Simulation summary

r²SCAN gives KCa6GdF16 (space group P-6m2) a volume of 12.6 Å³/atom.
r²SCAN predicts that Sr$_{2}$PdSe (space group #166) has a volume of 30.4 Å³/atom.
r2SCAN+rVV10 predicts that Ba$_{4}$Bi$_{2}$O (space group #107) has a volume of 37.1 Å³/atom.
r²SCAN predicts that Zr$_{6}$Pd$_{7}$Sn$_{10}$ (space group #21) has a volume of 21.9 Å³/atom.
r2SCAN+rVV10 predicts that Cs4PtSn9 (space group P63mc) has a volume of 48.5 Å³/atom.
r²SCAN predicts that Sr$_{8}$Hf$_{2}$TiGe$_{5}$O$_{24}$ (space group #141) has a volume of 11.8 Å³/atom.
r²SCAN gives Ac$_{2}$NF (space group #166) a volume of 20.9 Å³/atom.
r²SCAN predicts that ordered In$_{1.5}$Al$_{0.5}$O$_{3}$ (space group #8) has a volume of 12.8 Å³/atom.
HSEsol gives Fe$_{24}$TeS$_{47}$ (space group #6) a volume of 13.2 Å³/atom.
r²SCAN predicts that ZrAl$_{4}$C$_{4}$ (space group #164) has a volume of 11.8 Å³/atom.
r2SCAN+rVV10 gives Al$_{3}$SbTe$_{3}$ (space group #164) a volume of 32.8 Å³/atom.
r²SCAN gives MgSc$_{8}$SiS$_{10}$ (space group #12) a volume of 19.8 Å³/atom.
r²SCAN gives WNiPt (space group #15) a volume of 13.8 Å³/atom.
r2SCAN+rVV10 gives alpha-YDS (space group #2) a volume of 12.1 Å³/atom. In experiments on Y2Si2O7 (P-1), the volume is 11.89 Å³/atom (diffraction).
r²SCAN gives TaPt$_{9}$Ga$_{2}$ (space group #164) a volume of 15.2 Å³/atom.
r²SCAN predicts that Nb2V2N5 (space group I41/a) has a volume of 10.3 Å³/atom.
r²SCAN gives Sc$_{3}$VO (space group #123) a volume of 17.6 Å³/atom.
r2SCAN+rVV10 gives Sn$_{2}$TeI$_{2}$ (space group #62) a volume of 37.5 Å³/atom.
r²SCAN gives ScCu3As2 (space group P-3m1) a volume of 15.2 Å³/atom.
HSEsol predicts that LiLaCdTeO$_{6}$ (space group #7) has a volume of 11.9 Å³/atom.
r2SCANh predicts that PbY$_{5}$Al$_{12}$N$_{18}$ (space group #6) (no spin) has a volume of 12.4 Å³/atom.
r2SCAN+rVV10 gives HgCdBe2Se4 (space group I-4) a volume of 22.0 Å³/atom.
HSE06 gives LaAlN$_{2}$ (space group #122) a volume of 14.0 Å³/atom.
r2SCAN+rVV10 gives Ac$_{4}$Si$_{2}$PO$_{8}$Cl (space group #11) a volume of 17.2 Å³/atom.
r2SCAN+rVV10 gives SrTh$_{13}$RuS$_{13}$ (space group #146) a volume of 23.6 Å³/atom.
r²SCAN gives Na$_{4}$NiGe$_{4}$O$_{6}$ (space group #216) a volume of 15.7 Å³/atom.
r²SCAN predicts that Fe$_{2}$Pd$_{7}$ (space group #12) has a volume of 14.5 Å³/atom.
r2SCAN+rVV10 predicts that Sc$_{3}$TaC$_{3}$ (space group #12) has a volume of 13.9 Å³/atom.
r²SCAN predicts that ZrTc (space group Pm-3m) has a volume of 17.6 Å³/atom.
r2SCAN+rVV10 predicts that BiInTeO$_{6}$ (space group #149) has a volume of 13.7 Å³/atom.
r²SCAN gives Ti$_{2}$Fe$_{3}$Co$_{8}$Si$_{3}$ (space group #123) a volume of 11.5 Å³/atom.
r²SCAN predicts that Ba$_{4}$IrO$_{7}$ (space group #2) has a volume of 17.9 Å³/atom.